{"compound": "S2 Th1", "space_group": "Fm-3m, No. 225", "lab value": "S2 Th1 (orthorhombic, Pnma): formation enthalpy = -627.6 kJ/mol (298 K)", "method": "r2SCAN+rVV10", "ΔEf [eV per atom]": -2.3}
{"compound": "Cu1 O2 Pb1 Tl1", "space_group": "P21/m, No. 11", "method": "r2SCAN+rVV10", "ΔEf [eV per atom]": -0.8}
{"compound": "Ca1 F4 Tl2", "space_group": "I4/mmm, No. 139", "method": "r2SCAN+rVV10", "ΔEf [eV per atom]": -2.9}
{"compound": "KHf3Pd5", "space_group": "P4/nmm", "method": "r2SCAN+rVV10", "ΔEf [eV per atom]": -0.6}
{"compound": "Be1 Cu2 S2", "space_group": "P41212, No. 92", "method": "r²SCAN", "ΔEf [eV per atom]": -0.5}
{"compound": "Cu6 La2 Sr1", "space_group": "P6/mmm, No. 191", "method": "r²SCAN", "ΔEf [eV per atom]": -0.1}
{"compound": "KNaSc2O4", "space_group": "R-3m", "method": "r²SCAN", "ΔEf [eV per atom]": -3.1}
{"compound": "Bi2HgTiO6", "space_group": "R3", "method": "r2SCAN+rVV10", "ΔEf [eV per atom]": -1.8}
{"compound": "K1 O3 W1", "space_group": "Pm-3m, No. 221", "method": "r²SCAN", "ΔEf [eV per atom]": -2.3}
{"compound": "I1 Ir1 Y1", "space_group": "P-3m1, No. 164", "system": "spin polarisation off", "method": "r2SCAN+rVV10", "ΔEf [eV per atom]": -1.2}
{"compound": "Bi1 Cl14 Ge2 Na1", "space_group": "P-31c, No. 163", "method": "vdW-DF-cx", "ΔEf [eV per atom]": -1.0}
{"compound": "Cu4 S4 Zr1", "space_group": "P-43m, No. 215", "method": "r2SCAN+rVV10", "ΔEf [eV per atom]": -0.7}
{"compound": "P1 S1 U1", "space_group": "P4/nmm, No. 129", "method": "r²SCAN", "ΔEf [eV per atom]": -1.5}
{"compound": "K2NiF4-type Cs2CdCl4", "lab value": "formation enthalpy = -1326 kJ/mol (powder, 298.1 K, solution calorimetry)", "method": "r²SCAN", "ΔEf [eV per atom]": -1.9}
{"compound": "Re1 S1 Se1", "space_group": "F-43m, No. 216", "method": "r2SCAN+rVV10", "ΔEf [eV per atom]": -0.6}
{"compound": "Bi1 Zr2", "space_group": "I4/mmm, No. 139", "method": "r2SCAN+rVV10", "ΔEf [eV per atom]": -0.4}
{"compound": "K4 P2 Zn1", "space_group": "R-3m, No. 166", "method": "r²SCAN", "ΔEf [eV per atom]": -0.5}
{"compound": "Y2CF2", "space_group": "P-3m1", "method": "r²SCAN", "ΔEf [eV per atom]": -2.7}
{"compound": "ScZrNi2Sn2", "space_group": "P-4m2", "method": "r²SCAN", "ΔEf [eV per atom]": -0.7}
{"compound": "F2 Rh1", "space_group": "P21/c, No. 14", "method": "r²SCAN", "ΔEf [eV per atom]": -1.4}
{"compound": "O8 P2 Zn3", "space_group": "P-1, No. 2", "lab value": "O8 P2 Zn3 (phase not stated): formation enthalpy = -2892 kJ/mol (298 K)", "method": "r2SCAN+rVV10", "ΔEf [eV per atom]": -2.2}
{"compound": "LuPt", "space_group": "Pm-3m", "lab value": "LuPt (Pnma): formation enthalpy = -236.8 kJ/mol (298 K, high temperature calorimetry)", "method": "PBE", "ΔEf [eV per atom]": -1.2}
{"compound": "Cd1 F6 Zr1", "space_group": "R-3, No. 148", "method": "r²SCAN", "ΔEf [eV per atom]": -3.4}
{"compound": "F8 Li2 Mg3", "space_group": "C2/m, No. 12", "method": "r²SCAN", "ΔEf [eV per atom]": -3.6}